First-principles data

| compound | space group | case | functional | remark | result | experiment |
|---|---|---|---|---|---|---|
| TiZr2Pt | Ama2 | - | PET-OMAD-S (machine-learned potential) | - | formation energy -0.6 eV atom⁻¹ | - |
| Zr₄Si₂CN | P3̄m1, No. 164 | -2.25% biaxial strain parallel to (0001), zero out-of-plane strain | HSE06 | - | calculated Eg 0.0 eV | - |
| B2 CoFe | Pm3̄m, No. 221 | (111)-plane biaxial strain: -2% | PBEsol | - | lowest ω_opt(Γ) (< 0 if imaginary) 247.4 cm^-1 | - |
| BaB2PbO6 | R-3 | +3% biaxial strain in the (10-10) plane | PBEsol | - | lowest ω_opt(Γ) (< 0 if imaginary) 68.55 cm^-1; average ε∞ 4.020; direction-averaged n(0) 2.005 | - |
| CsK₃Cl₄ | Cmmm, No. 65 | (010)-plane biaxial strain: +3% | rVV10 | - | calculated Eg 4.3 eV | - |
| K₂Li₄BiAs | Pmm2, No. 25 | - | optB88-vdW | - | mean atomic volume 27 Å^3/atom | - |
| NaCl-type BaTe | - | at 2 gigapascals | PBEsol | - | cell parameter a 6.827 Å; theoretical density 5.531 g/cm^3; average distance from each atom to its closest neighbor 3.413 Å; shortest bond length from Ba to its first coordination sphere 3.413 Å; maximum distance from Ba to its first-shell neighbors 3.413 Å; relative volume change -5.376 % | BaTe (Fm-3m) at ambient pressure: a = 6.99 Å (powder, X-ray diffraction), density = 5.13 g/cm³ (298 K) |
| Hf₃NbS₈ | P3̄m1, No. 164 | - | LDA | - | calculated Eg 0.0 eV | - |
| La3PdAl3Si2 | P-62m | - | HSE06 | - | average DOS within approximately ±0.2 eV of the Fermi level 0.410 states/eV per atom | - |
| V2W3C2N3 | P-6m2 | - | PBEsol | - | formation energy -0.6 eV atom⁻¹ | - |
| Sr₂F₂ClBr | P4mm, No. 99 | - | AM05 | doubtful | hole effective mass (harmonic mean over directions) 1.564 m_e | - |
| Cu₄AlGaS₆ | Cm, No. 8 | (001)-plane biaxial strain: +1.2% | PET-OMAD-S (machine-learned potential) | without LO-TO splitting | highest phonon wavenumber at q = 0 (without LO–TO splitting) 422 cm^-1 | - |
| lime (CaO) | - | +2% biaxial strain parallel to (110), zero out-of-plane strain | mBJ | - | calculated smallest valence-to-conduction band gap at the same k-point 5.502 eV | unstrained CaO (NaCl structure, Fm-3m): smallest direct gap = 6.88 eV (2 K, at X) |
| LaNiCuGa | R3m, No. 160 | ε_[11̄00] = -1.5%, uniaxial | HSE03 | - | average DOS within approximately ±0.2 eV of the Fermi level 0.610 states/eV per atom; average band velocity magnitude at EF 4.407 10⁵ m/s; strain energy 1.124 meV/atom; uniaxial stress (tension positive) -1.421 GPa | - |
| MgAg₂GeS₄ | I4̄2m, No. 121 | - | PBEsol | - | hole effective mass (harmonic mean over directions) 0.376 m_e; arithmetic mean of the Voigt and Reuss shear moduli 17.11 GPa; VRH-averaged elastic modulus E 47.18 GPa; second-order elastic constant C11 78.17 GPa; second-order elastic constant C12 58.85 GPa | - |
| Rb₂K₂BeAs₂ | R3̄m, No. 166 | - | PBEsol | - | hole effective mass (harmonic mean over directions) 1.649 m_e; arithmetic mean of the Voigt and Reuss shear moduli 6.49 GPa; VRH-averaged elastic modulus E 17.20 GPa; second-order elastic constant C11 28.55 GPa; second-order elastic constant C12 10.31 GPa; second-order elastic constant C13 7.70 GPa | - |
| Pd₄Se₃S₅ | P3m1, No. 156 | - | HSE06+D3(BJ) | - | average DOS within approximately ±0.4 eV of the Fermi level 0.245 states/eV per atom | - |
| full-Heusler FeCo₂Ga | - | (001)-plane biaxial strain: +1.6% | mBEEF | - | mean atomic volume 11 Å^3/atom | unstrained FeCo2Ga (Fm-3m): volume = 11.80 Å³/atom (diffraction) |
| Ni₂AuGa | Fm3̄m, No. 225 | - | rSCAN | - | average DOS within approximately ±0.2 eV of the Fermi level 0.559 states/eV per atom; average band velocity magnitude at EF 5.635 10⁵ m/s | - |
| MgSrPdAg | R3m, No. 160 | - | r2SCAN | - | (ρλ)_ab 14.26 10⁻¹⁶ Ω m²; (ρλ)_c 22.28 10⁻¹⁶ Ω m² | - |
| PdIn | Pm-3m | - | PBEsol | - | mean atomic volume 17 Å^3/atom | - |
| LaAgOSe | P4/nmm, No. 129 | ε_[001] = -1%, uniaxial | r²SCAN+D3(BJ)-ATM | - | mean atomic volume 20 Å^3/atom | - |
| SnO | P2₁3, No. 198 | - | vdW-DF3-opt2 | - | mean atomic volume 18 Å^3/atom | SnO (P4/nmm): volume = 18.13 Å³/atom (296 K, diffraction) |
| AgHf₂Ti | P4/mmm, No. 123 | - | HISS | - | lowest ω_opt(Γ) (< 0 if imaginary) 93.58 cm^-1 | - |